crystal & symmetry & system & functional & remark & result & experiment \\
\hline
GeSi$_6$ & Cm & As replacing Ge (site 2 of 2), 1 in 6 & SCAN & doubtful: it includes the strain energy of another functional's geometry & energy of substitution 0.60 eV & - \\
Y3InAl4O12 & R3 & - & MACE-MPA-0 (machine-learned potential) & - & Hill-averaged shear modulus G$_H$ 75.96 GPa; Hill Young's modulus E$_H$ 199.0 GPa; highest zone-center phonon frequency of the computed cell 694.2 cm^-1; E$_{mix}$ (ref. InAlO$_3$ and YAlO$_3$, both R32) -1.557 meV atom⁻¹ & - \\
ScSb & - & (001) film, about 12 Å thick & DFT-PBE & - & work function 4.31 eV & - \\
Si$_2$CGe & R3m & Sb replacing Ge, 1 in 7 & DFT-PBE & doubtful & energy of substitution 1.47 eV & - \\
CuAu$_7$ & Fm$\bar{3}$m & - & DFT-r2SCAN & - & density of states within about 0.4 eV of the Fermi energy 0.297 states/eV per atom & - \\
Ga2AlP2As & P3m1 & (11-20) surface, 7.9 Å film & HSE06@PBE & - & calculated E$_g$^dir 2.230 eV & - \\
Au & Im-3m & (111) surface, 8.4 Å film & PBE+SOC & - & work function 4.80 eV & Au (Fm-3m): work function 5.3 eV (single crystal, (111) face) \\
rutile-type SiO$_2$ & - & N replacing O, 1 in 16 & DFT-HSE06 & - & calculated widest DOS gap near the Fermi level E$_F$ 4.359 eV; calculated E$_{gap}$ (HOMO-LUMO) 2.950 eV; total spin moment per cell 1 Bohr magnetons; largest local magnetic moment (spin contribution) 0.600 Bohr magnetons & undoped SiO2 (P42/mnm): optical gap 8.75 eV (single crystal, 290 K, optical absorption threshold) \\
In3AlGa2P3As3 & Cm & - & RPBE & - & harmonic average of the effective mass of holes over crystal directions 0.122 mₑ & - \\
ordered Hf$_{0.75}$Ti$_{0.25}$Te$_2$ & P2/m & - & PBE+D3(BJ) & doubtful: the average over energy may be far from the value at the Fermi level itself, and can even change the other way & density of states within about 0.4 eV of the Fermi energy 0.334 states/eV per atom & - \\
K$_3$NaIn$_4$Te$_8$ & P422 & - & PET-OMAD-S (machine-learned potential) & - & bulk modulus B$_0$ 19 GPa & - \\
Mg$_3$SbAs & Cmme & - & DFT-PBEsol & - & bulk modulus B$_0$ 45 GPa & - \\
CsBaI$_3$ & Pnma & - & DFT-PBEsol & - & V/N 48.2 Å³ per atom & - \\
Zr2Si & I4/mcm & - & DFT-PBE & - & density of states within about 0.4 eV of the Fermi energy 0.568 states/eV per atom & - \\
HfZr$_3$Sn$_4$Se$_{16}$ & - & sheet & DFT-PBEsol & - & ΔE$_f$ -0.77 eV/atom & - \\
Ti3SiO8 & P-4m2 & - & DFT-PBEsol & - & calculated E$_g$ 3.39 eV & - \\
Mg$_2$Hf$_3$O$_8$ & P6$_3$mc & Cu replacing Mg (4-fold site), 1 in 4 & SevenNet-0 (machine-learned potential) & - & energy of substitution 4.72 eV & - \\
orthorhombic GeS & Pnma & sheet, 3 layers & r2SCAN+rVV10 & doubtful & harmonic average of the effective mass of holes over crystal directions 0.430 mₑ & - \\
ordered Ge$_{0.125}$Si$_{0.875}$ & R3 & In replacing Ge, 1 in 4 & DFT-PBEsol & - & cell length a 9.460 angstrom; c-axis lattice parameter 5.723 angstrom; avg. dopant–NN distance (4 neighbors) 2.597 angstrom; change in cell volume per atom 1.069 % & - \\
Ni$_3$Ga & - & (111) film, about 8 Å thick, with Ge for the outermost Ga & DFT-PBEsol & doubtful & net magnetization 0.15 Bohr magnetons per atom & - \\
ordered Sn$_{0.875}$Ge$_{0.125}$ & P$\bar{4}$3m & - & GFN1-xTB (tight binding) & - & S-wave velocity of the polycrystalline material 1.698 km s⁻¹; θ$_D$^el 178.4 K & - \\
Y4MgZnS8 & F-43m & P substituting for S (next to 1 Zn), 6.25% P & PBE0 & - & total spin moment per cell 1 Bohr magnetons; largest local magnetic moment (spin contribution) 0.337 Bohr magnetons & - \\
HfN(10$\bar{1}$0) slab & P6$_3$/mmc & 10.8 Å film & DFT (LDA) & doubtful: it includes the strain energy of another functional's geometry & γ$_{surf}$ 2.63 J m⁻² & - \\
WSnS$_3$Se & - & sheet & WC & - & density of states within about 0.4 eV of the Fermi energy 0.343 states/eV per atom & - \\